Simulation summary

1. PNO (space group I212121, orthorhombic): r2SCAN+D3(BJ) mean atomic volume 12.1 Å³ per atom
2. Li4Si2SeS5 (space group P1, triclinic): DFT-r2SCAN mean atomic volume 20.1 Å³ per atom
3. GeSe2 (space group P3121): DFT-PBEsol mean atomic volume 26.1 Å³ per atom
4. TaAlW2 (space group Fm-3m): PET-OMAD-S (machine-learned potential) mean atomic volume 15.9 Å³ per atom
5. copper monoiodide (CuI) (space group Cmme, orthorhombic): HSE06+D3(BJ) mean atomic volume 28.7 Å³ per atom; vs observed: CuI (F-43m): volume 27.74 Å³/atom (diffraction)
6. Ba2SnPbO6 (space group C2/m, monoclinic), under uniaxial strain of -1% in the [100] direction: DFT-HSE06 mean atomic volume 14.7 Å³ per atom
7. InGaPAs (space group P2221, orthorhombic): DFT-HSE06 mean atomic volume 24.2 Å³ per atom
8. LaCuAl3 (space group I4mm): BLYP mean atomic volume 20.9 Å³ per atom